- CoCuAl in F-43m, #216: PBEsol N(E) within ~0.2 eV of E_F 0.832 states/eV per atom, average electron speed at the Fermi level 3.067 10⁵ m/s, ħω_p (directional average) 4.166 eV, product of resistivity and electron mean free path, averaged over directions 10.70 10⁻¹⁶ Ω m²
- CoZnTe2 in P-3m1, #164, ε_[11-20] = +0.75%, uniaxial: AM05 N(E) within ~0.2 eV of E_F 0.686 states/eV per atom, average electron speed at the Fermi level 4.482 10⁵ m/s, strain energy 0.215 meV per atom, σ_uniaxial (tensile > 0) 0.551 GPa
- Ta3CrFe3Ni9 in P-6m2: PBE cell length a 5.159 Å, cell length c 8.364 Å
- MgSnO2 in P4mm: HSE06@PBE calculated band-gap energy 2.26 eV
- AuGaO2 in P4mm, #99: LDA (remark: doubtful) N(E) within ~0.2 eV of E_F 0.337 states/eV per atom
- ordered SnS1.75Se0.25 in Pm, #6: PBE+D3(BJ) volume 22.9 Å3/atom
- Zr2CN in C2/m, #12: PBE formation energy per atom -1.38 eV per atom
- Co2Ni3Si10 in R-3m: PBEsol cell length a 3.774 Å, cell length c 46.31 Å, mass per unit volume 5.013 g/cc, average nearest-neighbor distance ⟨d_NN⟩ 2.289 Å, smallest first-neighbour distance of nickel 2.305 Å, largest Ni–ligand distance in the first coordination shell 2.374 Å
- ordered InTe0.5Se0.5 in P-6m2, #187: LDA volume 31.4 Å3/atom
- VW2N3 in R32, #155, R32 ordering, 58% unlike pairs: PBE (remark: doubtful: it includes the strain energy of another functional's geometry) energy measured from that of the R32 ordering with an unlike-pair fraction of 67% 7.930 meV per atom
- RuCoNiAl6 in P3m1, #156: MACE-MPA-0 (machine-learned potential) (remark: without LO-TO splitting) highest Γ-point phonon frequency 295 1/cm
- cubic germanium monosulfide in Fm-3m, #225: PBE volume 20.3 Å3/atom [measured: GeS (Pnma): volume = 20.48 Å³/atom (diffraction)]
- FeCoPd2B2 in Fmm2, #42: PBEsol formation energy per atom -0.07 eV per atom
- Fe3Se4 (triiron tetraselenide) in C2/m, #12, under biaxial strain of +0.8% in the (010) plane: PBEsol volume 15.5 Å3/atom [measured: unstrained Fe3Se4 (C2/m): volume = 17.70 Å³/atom (diffraction)]
- Ni2ZrO4 in C2/c, #15: r2SCAN net spin moment 0.00 μB/atom
- ZrPd2NiGe4 in Pm: PBEsol calculated band-gap energy 0.00 eV
- ordered Mg2Si0.5Ge0.5 in R-3m, #166, +1.6% biaxial (0001) strain at constant perpendicular cell length: PBE0@PBE calculated minimum direct band gap 1.872 eV
- RbAgI2 in P-3m1: WC calculated minimum direct band gap 2.340 eV
- SnSi2Ge3 in Imm2, #44: GFN1-xTB (tight binding) B_0 75 GPa
- Pb2Sn2N3F3 in Pmmm, #47: PBE (remark: without LO-TO splitting) highest Γ-point phonon frequency 737 1/cm
- KNaPbN2 in P-4m2, #115, ε_[110] = -0.75%, uniaxial: PBE volume 21.6 Å3/atom
- RhCoAl2 in P4/mmm, #123: PBEsol volume 12.3 Å3/atom
- ZnSiO3 in Cm: HSE06@PBE calculated band-gap energy 2.72 eV
- Sr2TiSnO6 in P4/mmm, #123: WC volume 12.8 Å3/atom